Calculated properties

crystal	symmetry	experimental value	functional	mean atomic volume [Å³ per atom]
Ba$_3$AuGa	Fmmm	-	r²SCAN	36.2
MgNiGe$_2$	P4/nmm	-	r²SCAN	15.8
NaBaTbWO6	F-43m	-	r²SCAN	14.4
Cl6 Ir1 Li2	#58	-	r²SCAN	21.3
MgNi$_2$Sn$_4$	R$\bar{3}$m	-	r²SCAN	20.5
SrLaZnIn	F$\bar{4}$3m	-	r²SCAN	30.3
TiTaMnFe	P4mm	-	r²SCAN	13.5
C$_4$H$_2$F$_2$N$_2$O$_3$	P2$_1$2$_1$2$_1$	volume = 11.04 Å³/atom (294 K, diffraction)	r²SCAN+rVV10	10.2
Ba$_3$ErSb$_3$	C2/c	-	r²SCAN+rVV10	38.2
Ba$_2$Pt$_7$In$_{12}$	P$\bar{6}$	-	r²SCAN	22.2
CsY(SO$_4$)$_2$	P$\bar{3}$	-	r²SCAN	17.8
Np$_2$Zr$_2$O$_5$Se$_2$	I4/mmm	-	r²SCAN	18.3